First-principles data

Within PBEsol, SrZn2Sb2 [P-3m1, No. 164] (at 2 GPa) is found to have a cell volume per atom of 25.5 Å^3/atom. In experiments on SrZn2Sb2 (P-3m1) at ambient pressure, the volume is 27.06 Å³/atom (diffraction). Within PBEsol, Cs2LiBiI6 [P4/mmm] is found to have a cell length a of 6.047 Å, a lattice parameter c of 12.09 Å, a mass density of 4.669 g/cm3 and an average nearest-neighbour interatomic distance of 3.185 Å. Within MACE-MPA-0 (machine-learned potential), ZrVAl6 [P4/mmm, No. 123] is found to have a ΔEf of -0.30 eV/atom. Ca4Nb2O9 [P-3m1, No. 164] was studied in SevenNet-l3i5 (machine-learned potential), where its frequency of the lowest Γ-point optical mode (negative values denote imaginary frequencies) equals -214.9 1/cm. Within SevenNet-0 (machine-learned potential), MgGeO2 [Pmn21, No. 31] (remark: doubtful: it relaxed to a cell whose proportions differ from the given one's by over 8%) is found to have a ΔEf of -1.76 eV/atom. Nb2Mo4IrPt [Pm, No. 6] (-1.6% uniaxial strain along [010]) was studied in PBEsol, where its density of states within about 0.2 eV of the Fermi energy equals 1.094 states/eV per atom. Hf3MoN2 [Amm2, No. 38] (+3.6% uniaxial strain along [001]) was studied in PBE, where its first-shell Hf bond distance (max.) equals 2.252 Å and its average transverse strain equals -0.833 %. CdN2 [I4/mmm, No. 139] was studied in PBEsol (remark: doubtful), where its mass density equals 1.354 g/cm3, its average nearest-neighbour interatomic distance equals 2.099 Å, its cell length a equals 6.099 Å, its lattice parameter c equals 9.259 Å and its mean bond length between the Cd site and its 10 nearest neighbours equals 4.293 Å.